Relaxed structures from a DFT study of 2H-MoTe2 (P63/mmc) with S on 6.25% of the Te sites (1.6×10²¹ cm⁻³); bulk layered crystal, periodic array of neutral dopants, at the undoped r2SCAN+rVV10 lattice

They can include metastable forms, forms that only their symmetry keeps from distorting, and reference structures, such as a clean host or a free molecule. Many lattices were held, and may come from another functional.

A doped cell (Mo8Te15S), relaxed in r2SCAN+rVV10 on the undoped crystal's lattice:
{"group": "P3m1", "cell": {"a": 7.084, "c": 14.181}, "sites": [["Mo", "1a", 0, 0, 0.2512], ["Mo", "1c", "2/3", "1/3", 0.7481], ["Mo", "3d", 0.0002, 0.5001, 0.252], ["Mo", "3d", 0.1606, 0.3212, 0.7484], ["S", "1a", 0, 0, 0.6481], ["Te", "1a", 0, 0, 0.8816], ["Te", "1c", "2/3", "1/3", 0.1252], ["Te", "1c", "2/3", "1/3", 0.3785], ["Te", "3d", 0.001, 0.5005, 0.622], ["Te", "3d", 0.0016, 0.5008, 0.8736], ["Te", "3d", 0.166, 0.332, 0.3786], ["Te", "3d", 0.167, 0.3341, 0.1251]]}
